1. CdI2-type MgI2: HSE06+D3 calculated band gap 4.41 eV
2. NiY in Pm-3m, no. 221, (110)-oriented surface, nonmagnetic calculation: DFT-PBE work function 3.15 eV
3. SnPtPd4P in Pmma, no. 51: DFT (r2SCAN) density 11.68 g/cm³, energy above competing phases -7 meV/atom, cohesive energy 4.64 eV/atom, states at Fermi level 0.38 per eV per atom
4. hexagonal La2O2S in P-3m1: DFT (r2SCAN) volume 19.9 Å³/atom [experimental value: volume = 19.70 Å³/atom (diffraction)]
5. GdYAl2O6 in Pmn21: DFT (r2SCAN) density 6.40 g/cm³, energy above competing phases 1 meV/atom, cohesive energy 6.84 eV/atom
6. CdNa2Cl4 in Pbam, no. 55: r2SCAN+rVV10 density 3.10 g/cm³, energy above competing phases 3 meV/atom, cohesive energy 3.10 eV/atom
7. threefold-coordinated F adjacent to Sn in 5 nm HfO2 on 2.6 nm SiO2: r2SCAN (Freysoldt) binding energy 0.0293 eV, memory window 4.02 V, log10 of the retention time in s 1.70, log10 of the erase time in s -3.53
8. PdAcP in I4_1md, no. 109: DFT (r2SCAN) magnetic moment 0.00 μB/atom
9. NaEr(PO4)F in C2/m: DFT (r2SCAN) density 5.39 g/cm³, energy above competing phases 4 meV/atom
10. BiCdSbO6 in P312: r2SCAN+rVV10 density 7.48 g/cm³, energy above competing phases 75 meV/atom, cohesive energy 3.95 eV/atom
11. tetrarooseveltite (BiAsO4): DFT (r2SCAN) calculated least direct gap 3.71 eV
12. Zn2TeSe in P-4m2, no. 115: HSE06+D3 formation energy -0.66 eV/atom
13. Th3La2N4 in R-3m, no. 166: DFT (r2SCAN) formation energy -1.49 eV/atom
14. GaPtTa in F-43m, no. 216: DFT (r2SCAN) calculated least direct gap 1.27 eV
15. Rh2Mg2U in I4/mmm, no. 139: DFT (r2SCAN) volume 18.2 Å³/atom
16. 4H polytype of SiC containing 10^17.9 Al dopant atoms/cm³ after growth at 1750 °C with anion share 0.8: HSE06 defect energies in mass action log10 of the holes per cm³ 16.98, log10 of the compensating charge per cm³ 12.47, log10 of the solubility per cm³ 19.69, supersaturation -1.31 eV
17. Al4Sr in I4/mmm, no. 139, interstitial H (H(i)): DFT (r2SCAN) binding energy of one added H atom -0.45 eV, volume that one added H atom takes up 5.2 Å³, change of the cell's net moment with one H atom added 0.00 μB
18. CuEuSeF in P4/nmm, no. 129: a learned potential, on slabs that it relaxed and DFT didn't mean surface energy of the equilibrium shape, from slabs that a learned potential relaxed and DFT didn't 0.63 J/m², share of the equilibrium shape on its main form of face, from slabs that a learned potential relaxed and DFT didn't 86 %, flatness of the equilibrium shape, from slabs that a learned potential relaxed and DFT didn't 1.2, elongation of the equilibrium shape, from slabs that a learned potential relaxed and DFT didn't 1, sphericity of the equilibrium shape, from slabs that a learned potential relaxed and DFT didn't 0.88
19. Sn2CuIrTi2 in I-42d, no. 122: hybrid DFT (HSE06) calculated band gap 0.37 eV
20. Si: silicon with 2 Si added, in charge state +2, structure 4d6a33: DFT (r2SCAN) energy from the start -0.86 eV
21. Nb2MoO12Se2 in C2, no. 5: HSE06+D3 calculated band gap 3.33 eV
22. Pt2ZrAl in Fm-3m, (111) surface: DFT (r2SCAN) work function 4.57 eV
23. LaCuOS in P4/nmm: DFT (r2SCAN) volume 17.0 Å³/atom [experimental value: volume = 17.00 Å³/atom (diffraction)]
24. fcc La in Fm-3m, no. 225, (100)-oriented surface: DFT-PBE surface energy 0.71 J/m2